Compound & Space group & Method & Result & observed \\
\hline
ordered HfSe1.5S1.5 & Pm & r2SCAN+D4 & κ_lat along the a axis at 300 K from the phonon Boltzmann equation in r2SCAN 6.91 W/(m·K); r2SCAN lattice thermal conductivity κL in the b direction at 300 K from the phonon Boltzmann equation 16.48 W/(m·K); κph ∥ c (300 K, BTE, r2SCAN) 0.98 W/(m·K); four-phonon contribution to the total scattering rate of heat-carrying phonons at 300 K (BTE, r2SCAN) 6.6 %; phonon mean free path at 50% cumulative lattice thermal conductivity at 300 K (BTE, r2SCAN) 72.8 nm; average LTC at 300 K excluding isotope scattering, from r2SCAN Boltzmann transport calculations 8.21 W/(m·K) & - \\
GaS3Sc & Cmc21 & phonons at Γ and the response to a field (r2SCAN+rVV10) & static dielectric constant used in AMSET 11.2; ħω_po 45 meV & - \\
BiNdO6Sr2 & P21/c & HSE06 & mean atomic volume 15.5 Å³/atom & volume 15.40 Å³/atom (diffraction) \\
BaNb2O6 & Pbam & r²SCAN & density ρ 5.57 g/cc; decomposition energy ΔEd (compound minus competing phases) -51 meV atom⁻¹; E_coh 6.67 eV atom⁻¹ & BaNb2O6 (orthorhombic): density 5.44 g/cm³ (298 K) \\
AuCrO4 & P-1 & r2SCAN+U & density ρ 7.56 g/cc; decomposition energy ΔEd (compound minus competing phases) 143 meV atom⁻¹ & - \\
Ag3MgSn(001) surface & P21/m & r²SCAN & WF 4.15 eV & - \\
Cu3Pt2(01-15) surface & R-3m & r²SCAN & WF 5.23 eV & - \\
MgTe(100) surface & Fm-3m & r²SCAN & ionisation energy 5.17 eV & - \\
NiPd3Si4 & P21/m & r²SCAN & Drude plasma frequency calculated with r2SCAN 5.08 eV; r2SCAN square-wire resistivity ρ (w = 8 nm, T = 300 K) 21.3 μΩ cm; Ziman resistivity ρe-ph at T = 77 K 2.52 μΩ cm; r2SCAN Drude scattering time τ at 300 K 11.4 fs; r2SCAN relative temperature coefficient of the electron-phonon resistivity, d(ln ρ)/dT, at 300 K 0.370 % per K; ρ_max/ρ_min over crystal directions in r2SCAN 1.44 & - \\
Rh2O3(II)-type Ga2O3 & - & r²SCAN & heat of formation -2.01 eV atom⁻¹ & Ga2O3 (C2/m): formation enthalpy -1083.5 kJ/mol (298 K) \\
alpha-Cu3V2O8 & P-1 & r2SCANh & net magnetic moment μ 0.00 Bohr magnetons per atom & - \\
AsKMg & P4/nmm & r²SCAN & mean atomic volume 26.8 Å³/atom & - \\
Li2VF6 & P42/mnm & Boltzmann equation in r2SCAN & off-diagonal fraction κOD/κL at 300 K (BTE, r2SCAN) 20.23 %; mean ratio of phonon line width to phonon frequency at 300 K (DFT-BTE, r2SCAN) 6.54 % & - \\
CuFNaO4S & C2/c & r2SCAN+U & maximum local magnetic moment 0.77 μB; saturation magnetic polarisation Js 0.00 T; min(E_non-FM) − EFM -16 meV per magnetic atom & - \\
AlMgO4Sc & P2/m & r²SCAN & heat of formation -3.39 eV atom⁻¹ & - \\
MoSeS & P-3m1 & a thermal average over PBEsol's bands (fitted to HSE06's) & conduction-band conductivity mass m*σ based on HSE06 band energies 0.732 mₑ & - \\